At the HSE06 level, In3AsS3 [Cm] (+3% uniaxial strain along [001]) shows an average volume per atom of 29.0 A^3/atom.
At the MACE-MPA-0 (machine-learned potential) level, SnTi2O [Cmmm] shows an average volume per atom of 16.2 A^3/atom.
At the PBEsol level, Ca2NbO4 [I4/mmm] shows an average volume per atom of 13.3 A^3/atom.
At the r2SCAN level, Ca2Sn2SiP [P4mm] shows an average volume per atom of 26.6 A^3/atom.
At the HSE06 level, Ba2La4SO7 [R3m] shows an average volume per atom of 21.5 A^3/atom.
At the PBEsol level, K4SiGeAs4 [I222] shows an average volume per atom of 29.6 A^3/atom.
At the PBEsol level, MoCo3 [I4/mmm] shows an average volume per atom of 11.2 A^3/atom. As measured, MoCo3 (P63/mmc) has a volume of 11.69 Å³/atom (diffraction).
According to r2SCAN, Mg3Zr2 [R-3m] has an average volume per atom of 23.3 A^3/atom.